DFT (r2SCAN) predicts that BaSrPtSi in R3m (at the lattice parameters of BaSrPtGe) has a ρ(300 K) of 67 uOhm cm.
AM05 gives LuCuOS in Cmme a theoretical E_gap of 0.9 eV.
HLE16 predicts that Zn2SnGeO6 in R3 has a theoretical minimum direct energy gap of 3.229 eV.
DFT (r2SCAN) gives CaAu4Sb2 in R-3m a V/N of 23 A^3/atom.
AM05 predicts that Hg3Se2Te in Imm2 has a V/N of 31 A^3/atom.
PET-OMat-S (machine-learned potential) gives B2NP in Pmc21 a V/N of 9 A^3/atom.
DFT (r2SCAN) gives CuAu2Zn3 in P4/mmm a ΔH_f of -0.2 eV/atom.
WC predicts that isoferroplatinum (FePt3) (biaxially strained by +1.6% in the (001) plane, cell otherwise fixed) (remark: not the ground state) has a mean density of states in a window of roughly ±0.2 eV centred on E_F of 1.143 states/eV per atom, a mean Fermi velocity ⟨v_F⟩ of 2.986 10⁵ m/s, a spin polarisation near the Fermi level of -38.61 % and a maximum atom-resolved spin moment of 3.201 μ_B. Measurements on unstrained FePt3 (Pm-3m) find an ordered moment of 3.3 μB (for Fe, neutron diffraction).
DFT-LDA gives Sr2YAgSe4 in P2/m an electron effective mass m* of 0.39 m₀.
r²SCAN+D3(BJ)-ATM predicts that Hf3Ge3N8 in R-3m (+3% biaxial strain in the (11-20) plane) has an energy relative to the unstrained structure of 25.75 meV/atom and an avg. in-plane stress (+ = tension) of 11.55 GPa.
DFT (r2SCAN) predicts that CrCu2Pd in P4/mmm has a ΔH_f of 0.0 eV/atom.
r²SCANh gives In3P2Sb in P-4m2 a theoretical E_gap of 0.7 eV.
DFT (PBEsol) predicts that ZrCoGa5 in P4/mmm has a mean density of states in a window of roughly ±0.2 eV centred on E_F of 0.378 states/eV per atom.
DSH+SOC gives CsAgI2 in P4/nmm a theoretical E_gap of 3.6 eV.
r²SCAN+rVV10 predicts that CdPb2I6 in C2/m (at the lattice parameters of MgPb2I6) has an average nearest-neighbor distance of 3.104 Å and an avg. NN distance at the Cd site (6 neighbors) of 3.027 Å.
DFT (r2SCAN) gives CsAuCdSe2 in Cmme (+0.75% biaxial strain in the (001) plane) a minimum optical phonon frequency ω_min at the Γ point (imaginary modes negative) of 28.34 cm-1, a direction-averaged optical dielectric constant of 5.074 and a zero-frequency electronic refractive index (directional average) of 2.253.